Simulation summary

According to PBEsol, M-yttrium tantalate has a computed band gap of 3.95 eV. Measurements on it find an optical gap of 5.0 eV (single crystal, absorption edge from Tauc plots of polarized transmittance).

At the PBEsol level, AuIn4 (C2/m) shows a computed band gap of 0.00 eV.

According to HSE03, WMo3O12 (Pm) has a computed band gap of 2.38 eV.

According to PBE, AuBi3 (P4/mmm) has a computed band gap of 0.00 eV.

According to HSE06@PBE, AgBiO2 (Pmc21) (-1% biaxial strain in the (001) plane) has a computed band gap of 1.56 eV.

According to HSE06@PBE, a nanosheet of BiSb3Te6 (both in-plane lattice constants changed by +1%) (remark: doubtful: the k-points may have missed a band edge, or a crossing of bands) has a computed band gap of 1.07 eV.

According to PBE0@PBE, a nanosheet of tungsten diselenide (WSe2) has a computed band gap of 2.82 eV.

According to r2SCAN, vacancy-ordered double perovskite cesium hexabromoplatinate has a computed band gap of 1.58 eV. As measured, it has an optical gap of 1.88 eV (powder).

According to HSE03, a nanosheet of ZrSnS2Se2 (-2% uniaxial strain along the shortest lattice vector) has a computed band gap of 0.27 eV.

At the PBE level, MgLiP (P-62m) shows a computed band gap of 0.30 eV. Experiment gives MgLiP (cubic MgAgAs type (C1b, half-Heusler), F-43m) a band gap of 2.3 eV (powder, 300 K, UV-Vis diffuse reflectance).

At the LDA level, YScGa2O6 (P2_1/c) (-3% (001) biaxial strain, out-of-plane dimension fixed) shows a computed band gap of 2.58 eV.

According to PW91, Hf4WSi5 (R-3m) (under 3 GPa pressure) has a computed band gap of 0.00 eV.